Simulation summary

Crystal	Symmetry	Method	Result	experiment
BaSb2	#11	r2SCAN+rVV10	V/N 35.3 Å³/atom	volume = 34.73 Å³/atom (293 K, diffraction)
As2CaIr2	#129	r2SCAN+rVV10	formation enthalpy -0.65 eV/atom	-
GaMn3	#221	r2SCAN	density 6.83 g/cm³; cohesive energy (E_coh) 3.26 eV/atom; density of states at the Fermi energy 0.734 per eV per atom	GaMn3 (tetragonal, I4/mmm): density = 7184 kg/m³, or 7.184 g/cm³ (300 K, from X-ray cell)
Br8O2P2	#2	r2SCAN+D4	computed E_gap 2.46 eV	-
Cl3Mn	#167	r2SCAN+rVV10	maximum local magnetic moment 4.00 μB; magnetisation μ0M 0.55 T; energetic preference for ferromagnetism over the lowest-lying alternative ordering 31 meV per magnetic atom	-
CuNi3O4	#221	r2SCAN	maximum local magnetic moment 1.58 μB; magnetisation μ0M 0.00 T; energetic preference for ferromagnetism over the lowest-lying alternative ordering -152 meV per magnetic atom	-
As4CsNdRu4	#123	PBEsol	formation enthalpy -0.56 eV/atom	-
Al3AsO6	#147	r2SCAN+rVV10	formation enthalpy -2.85 eV/atom	-